Within DFT-PBEsol, Ta6CrOsRu4 in Immm, orthorhombic (at 3 gigapascals) is found to have a volume per atom of 15 A^3/atom.

Nb3Mo13 in Amm2 (-1.6% biaxial strain in the (001) plane) was studied in DFT-PBEsol, where its mean density of states in a window of roughly ±0.4 eV centred on EF equals 0.556 states/eV per atom, its strain-induced change in total energy equals 10.10 meV atom⁻¹ and its average in-plane stress (tensile positive) equals -6.695 GPa.

When C26H12F2N2O4 (P21/c) is measured, a = 16.538, b = 8.393, c = 7.205 Å (single crystal, 295 K, single-crystal X-ray diffraction, on the paper's own axes). Within HSE06+D3, C26H12F2N2O4 in P21/c (remark: doubtful: two programs disagree under rVV10) is found to have an a of 15.88 Å and a c-axis lattice parameter of 7.125 Å.

Within DFT-PBEsol, Zr2GaB in R-3m, rhombohedral is found to have a minimum optical phonon frequency ω_min at the Γ point (imaginary modes negative) of 142.6 cm-1.

Within DFT (r2SCAN), Ca2ZrO4 in I4/mmm, tetragonal (using the Ca2MoO4 cell parameters) is found to have a nearest-neighbor distance averaged over all atoms of 2.051 Å and an avg. NN distance at the Zr site (6 neighbors) of 1.987 Å.

Within r2SCAN+D3(BJ)+SOC, S2As2O9 in P21/c (at 1 GPa) is found to have an orientationally averaged effective hole mass (harmonic average) of 2.269 mₑ.

Cu4Ni2SiGeO10 in Cm, monoclinic (+2.25% [001] uniaxial strain) was studied in PET-OMat-S (machine-learned potential), where its strain-induced change in total energy equals 3.350 meV atom⁻¹ and its tension-positive uniaxial stress equals 3.962 GPa.

Within DFT (r2SCAN), CaScS2 in R-3m, rhombohedral is found to have a K0 of 82 GPa.

Within DFT-PBEsol, Zr6ZnBi2 in P-62m, hexagonal is found to have a computed bandgap energy of 0.0 eV.

Within DFT-PBEsol, MnFe14Al in Cmmm, orthorhombic is found to have an a of 5.599 Å, a lattice parameter b of 7.909 Å, a c-axis lattice parameter of 7.906 Å, a theoretical density of 8.193 g/cm³, a nearest-neighbor distance averaged over all atoms of 2.405 Å and a min. Al–1NN distance of 2.423 Å.

Within GFN1-xTB (tight binding), ordered AlP0.625As0.375 in Amm2, orthorhombic (Amm2 ordering, 54% unlike pairs) is found to have a relative energy taking the Amm2 atomic ordering with 38% unlike-species pairs as zero of -5.591 meV atom⁻¹.

Sr2TeCl2 in R-3m, rhombohedral was studied in rev-vdW-DF2, where its electron effective mass m* equals 0.58 mₑ.

Within DFT (r2SCAN), In3Ga4P3As4 in R3m, rhombohedral is found to have an a of 4.076 Å, a c-axis lattice parameter of 70.27 Å, a theoretical density of 5.007 g/cm³ and a nearest-neighbor distance averaged over all atoms of 2.469 Å.

Within DFT-PBEsol, In4AlN3As2 in Cm, monoclinic (+2% axial strain along [010] at fixed cross-section) is found to have a computed bandgap energy of 0.0 eV.

Zr2TeSe in Pmc21 was studied in DFT (r2SCAN), where its a equals 3.695 Å, its lattice parameter b equals 6.857 Å, its c-axis lattice parameter equals 7.239 Å, its theoretical density equals 7.045 g/cm³ and its nearest-neighbor distance averaged over all atoms equals 2.785 Å.

Within DFT (r2SCAN), V2Cu in Fmmm is found to have an a of 3.170 Å, a lattice parameter b of 3.841 Å, a c-axis lattice parameter of 12.47 Å, a theoretical density of 7.237 g/cm³, a nearest-neighbor distance averaged over all atoms of 2.490 Å and a min. V–1NN distance of 2.490 Å.